DFT (PBEsol) run on rutile-type silica(001) surface, 8.0 Å slab finished: electron affinity = 4.21 eV [measured: SiO2 (phase not stated): electron affinity = 0.9 eV]
HSE06@PBE run on high-pressure rhombohedral KO3Cl(11-20) surface, 5.7 Å slab finished: calculated minimum direct band gap = 7.132 eV [measured: bulk KO3Cl (P21/m): band gap = 8.0 eV (reflection and photoemission yield spectra)]
r²SCAN+D3(BJ) run on TaWMoS6 (Cm), sheet, 1 layer finished: DOS within ~0.2 eV of EF = 0.282 states/eV per atom
DFT (PBEsol) run on rock-salt zirconium nitride(110) surface, 9.6 Å slab finished: E_surf = 2.82 J m⁻²
DFT (PBEsol) run on NbWO4 (Cmmm) finished: DOS within ~0.4 eV of EF = 0.442 states/eV per atom
DFT (PBEsol) run on copper indium oxide(11-20) surface (P3m1), 6.9 Å slab (remark: doubtful: the gap is so narrow that the bands may be crossed or inverted) finished: calculated minimum direct band gap = 0.030 eV
DFT (PBEsol) run on MoW2Nb2S10, Se-on-S substitution (site 4 of 5) in a sheet, 1/20 substitution finished: ΔE_sub = 0.42 eV
PBEsol+U run on nickel oxide(101) surface (P42/mmc), 4.9 Å slab finished: electron affinity = 5.09 eV [measured: NiO (Fm-3m): electron affinity = 1.8 eV]
hybrid DFT (HSE06) run on BiSbS3 (R3m), 2D sheet, number of layers: 1 finished: calculated minimum direct band gap = 1.700 eV
PBE+D3(BJ) run on Ag4SSe (Amm2), Bi substituting for S, 1 in 4 (remark: doubtful: it includes the strain energy of another functional's geometry) finished: ΔE_sub = 1.48 eV
SCAN run on CdPbSSe (R3m), neutral S self-interstitial, 28-atom cell, chemical potentials of the pure elements (remark: doubtful: it includes the strain energy of another functional's geometry) finished: formation energy = 1.15 eV
optB86b-vdW run on AlB2-type HfB2 (P6/mmm), Sc substituting for Hf, 1 in 8 (remark: doubtful: it includes the strain energy of another functional's geometry) finished: ΔE_sub = 0.15 eV
DFT (LDA) run on WNb(010) surface (Cmmm), 4.5 Å slab finished: DOS within ~0.2 eV of EF = 1.191 states/eV per atom
DFT (PBEsol) run on ordered In0.5Ga0.5AlO3 (Cm) (remark: doubtful: it includes the strain energy of another functional's geometry) finished: enthalpy of formation = -2.38 eV per atom
DFT (LDA) run on Cu2InAlO4 (P2/m) finished: enthalpy of formation = -1.79 eV per atom
DFT (LDA) run on GeSb2Se4 (R3m) finished: shear modulus (VRH average) = 32.06 GPa, Young's modulus (Voigt–Reuss–Hill average) = 78.98 GPa, single-crystal elastic constant C11 = 105.4 GPa, single-crystal elastic constant C12 = 28.72 GPa, single-crystal elastic constant C13 = 31.11 GPa
DFT (PBEsol) run on GaMnCu2Te4 (I-4), Cd-on-Ga substitution, 1/4 substitution finished: DOS within ~0.4 eV of EF = 0.345 states/eV per atom, spin polarization near the Fermi level = 64.49 %, net spin magnetisation per cell = 15 Bohr magnetons, largest local magnetic moment (spin contribution) = 3.679 Bohr magnetons
hybrid DFT (HSE06) run on scandium niobate (P21) finished: calculated largest energy gap near the Fermi level = 4.362 eV, calculated highest occupied to lowest unoccupied eigenvalue gap = 4.362 eV [measured: ScNbO4 (monoclinic wolframite-type, P2/c): band gap = 4.8 eV (powder, UV-vis diffuse reflectance)]
DFT (PBE) run on GaAl5As6 (C2/m) finished: enthalpy of formation = -0.20 eV per atom
RPBE run on Al2CoRu(001) surface (P21), 4.7 Å slab finished: work function φ = 4.22 eV
DFT (r2SCAN) run on BiNiP(100) surface (Pca21), 12.0 Å slab finished: calculated bandgap energy = 0.00 eV
DFT (PBE) run on GaAlIn4N6 (Cm) finished: calculated bandgap energy = 0.31 eV
DFT (PBEsol) run on ZrHf5(11-20) surface (P-6m2), 7.9 Å slab finished: work function φ = 3.21 eV
PBE+D3(BJ) run on In3GaTe2Se2 (Cm) (remark: doubtful: the gap is so narrow that the bands may be inverted) finished: average electron effective mass = 0.08 m₀
PBE+D3(BJ) run on ReSTe (P63mc), 2D sheet, 2 ML (remark: doubtful) finished: work function φ = 3.78 eV
DFT (PBEsol) run on ordered W0.75Mo0.25(0001) surface (R-3m), 4.6 Å slab finished: calculated bandgap energy = 0.00 eV
DFT (r2SCAN) run on chromium silicon telluride (R-3), 2D sheet, number of layers: 1 finished: average electron effective mass = 0.49 m₀
DFT (PBEsol) run on ZrHf2C3 (Immm) finished: unit-cell edge length a = 3.276 Å, b lattice parameter = 4.632 Å, c = 9.830 Å, ρ_calc = 10.78 g/cc, mean nearest-neighbour distance = 2.311 Å, minimum nearest-neighbour distance = 2.309 Å
PBE+D3(BJ) run on NbWMo2S8 (Pm), sheet, 2 layers finished: cleavage energy Ecl = 0.61 J m⁻²
DFT (PBEsol) run on CoNi3Si4 (Pm) finished: unit-cell edge length a = 5.117 Å, b lattice parameter = 3.262 Å, c = 5.611 Å
DFT (PBEsol) run on Ga6Se3Te2S, sheet (remark: doubtful: the cell and its end members may not have kept one structure) finished: E_mix (reference: Ga2SeS and Ga2SeTe sheets of the same type) = -9.251 meV/atom
DFT (PBEsol) run on CGeSi4(010) surface (Imm2), 7.2 Å slab finished: work function φ = 4.86 eV